Simulation summary

Q: What does DFT (r2SCAN) give for HfCoNiSi2 [I-4m2]?
A: The density of states within about 0.4 eV of the Fermi energy is 0.403 states/eV per atom, the spin polarization near the Fermi level is 1.78 % and the maximum local spin moment is 0.929 Bohr magnetons.

Q: What does PBE+D4 give for LaCu2In [Fm-3m] (remark: doubtful: it includes the strain energy of another functional's geometry)?
A: The formation energy from the elements is -0.3 eV/atom.

Q: What does DFT-PBEsol give for a neutral Al-site vacancy (V(Al)) (site 1 of 3) in Be2Al3GaO8 [Pm] (42-site supercell)?
A: The net magnetic moment of the simulation cell (spin only) is 2.999 Bohr magnetons and the maximum local spin moment is 0.774 Bohr magnetons.

Q: What does rev-vdW-DF2 give for an isolated sheet of Mn2SeTe [P4mm] (N = 2 layers)?
A: The magnetic moment per atom is 0.7 μB/atom.

Task: estimate the BLYP result for PZT 50/50(010) [Amm2] (thickness t = 16.0 Å).
Answer: VBM depth below vacuum 5.1 eV

Q: What does revPBE give for dihafnium sulfide(10-10) [P6_3/mmc] (thickness t = 8.8 Å)?
A: The WF is 3.8 eV.

Task: estimate the RPBE result for InGaAlAs3(010) [Imm2] (thickness t = 10.4 Å) (remark: doubtful: it includes the strain energy of another functional's geometry).
Answer: surface energy σ 0.5 J m-2

Task: estimate the HSE06@PBE result for MoSSe [P-3m1].
Answer: calculated electronic band gap 1.0 eV
Measurements on MoSSe (P3m1) find an optical gap of 1.68 eV (film, 1 layer, photoluminescence).